According to RPBE, MnScO3 in R-3c (remark: doubtful: it includes the strain energy of another functional's geometry) has a formation enthalpy of -2.43 eV atom⁻¹.
At the PBE+D3(BJ) level, InS (indium(II) sulfide) in P63/mmc shows a compression modulus of 31 GPa.
At the GGA-PBE level, MnZnO2 in C2/m shows a D_calc of 5.943 g/cm^3, an average nearest-neighbor distance of 2.171 Å, a length of lattice vector a of 5.330 Å, a cell length b of 3.128 Å, a cell parameter along the c axis of 5.404 Å and a cell angle beta (conventional cell) of 109.2 deg.
According to GGA-PBE, Ga2AsSb in P3m1 has a volume of 26.9 Å3/atom.
According to CHGNet 0.3.0 (machine-learned potential), Zn2As2O7 (zinc pyroarsenate) in C2/m (+1% uniaxial strain along [010]) has a volume of 12.5 Å3/atom. When unstrained Zn2As2O7 (C2/c) is measured, the volume is 12.13 Å³/atom (240 K, diffraction).
At the SevenNet-l3i5 (machine-learned potential) level, epsilon-iron monosilicide in P213 shows a shear modulus (VRH average) of 68.77 GPa, an E_VRH of 183.8 GPa, a C11 of 250.1 GPa, a C12 of 155.9 GPa, a C44 of 88.60 GPa and a Poisson's ratio (Voigt–Reuss–Hill average) of 0.336. In experiments on it, the shear modulus is 116.5 GPa (ultrasonic interferometry with synchrotron X-rays), the Young's modulus is 310 GPa, the C11 is 316.7 GPa (single crystal, 300 K), the C12 is 113 GPa (single crystal, 300 K) and the C44 is 125.2 GPa (single crystal, 300 K).
According to HSE06@PBE, a two-dimensional (2D) nanosheet of GaTe (gallium monotelluride) (+4% uniaxial strain in its plane, at right angles to a shortest lattice vector, other dimensions held) has a theoretical direct band gap of 2.277 eV.
At the PET-OMAD-S (machine-learned potential) level, HfCu4S4 in I-42m shows a C44 of 33.38 GPa, a Poisson's ratio (Voigt–Reuss–Hill average) of 0.317, a longitudinal wave velocity of the polycrystalline aggregate of 4.742 km/s, a polycrystalline transverse sound velocity of 2.454 km/s and a Debye temperature ΘD from the average sound velocity of 314.2 K.